Compound, Space group, System, Functional, Remark, Result, experiment
Ge3Sn, "R3m, rhombohedral", "(11-20) facet, 8.3 Å slab, dangling bonds saturated with H", DFT (r2SCAN), -, distance between the film's outermost nuclei other than H 6.436 Å; shortest distance between two atoms other than H 2.444 Å, -
IrO4Rb4, "I4/m, tetragonal", "(100) facet, slab thickness = 16.3 Å", HISS, not the ground state, net magnetic moment 0.33 μB per atom, -
hcp Co, "P63/mmc, hexagonal", "(0001) facet, slab thickness = 13.9 Å", DFT-LDA, -, work function 5.41 eV, "work function = 5.1 eV (hcp, (0001) face, 300 K, photoemission)"
Ni9Ge2As, P4/mmm, "In substituting for Ge, 1 in 8", hybrid DFT (HSE06), -, substitution energy 0.84 eV, -
ZnCdHgS3, Cc, -, DFT (r2SCAN), -, formation energy -0.68 eV per atom, -
CoCu2Ni, "R3m, rhombohedral", -, EAM (force field), -, shear modulus (Hill average) 63.98 GPa; Young's modulus (Hill average) 166.7 GPa; elastic constant C11 255.1 GPa; elastic constant C12 99.82 GPa; elastic constant C13 74.37 GPa; elastic constant C33 262.9 GPa, -
Ba6F2NO3, "C2/m, monoclinic", -, DFT (r2SCAN), -, density of states within about 0.4 eV of the Fermi level 0.193 states/eV per atom, -
Nb2Pd9Y, "I4/mmm, tetragonal", -, optPBE-vdW, -, density of states within about 0.4 eV of the Fermi level 0.472 states/eV per atom, -
MgTe4Y2, "I41/amd, tetragonal", "Bi-on-Mg substitution, site fraction 1/4", MACE-MPA-0 (machine-learned potential), -, substitution energy 2.29 eV, -
Hg2P4SiSn, "I-4, tetragonal", "Te-on-P substitution, site fraction 1/16", PET-OMat-S (machine-learned potential), -, substitution energy 0.29 eV, -
Si2Ta, "P3112, trigonal", "Re-on-Si substitution, site fraction 1/18", r²SCAN+SOC, -, density of states within about 0.4 eV of the Fermi level 0.332 states/eV per atom, -
Mg3Sc4Ru, P4/mmm, "neutral Ar interstitial, 32-atom cell", r²SCAN+SOC, -, density of states within about 0.4 eV of the Fermi level 0.712 states/eV per atom, -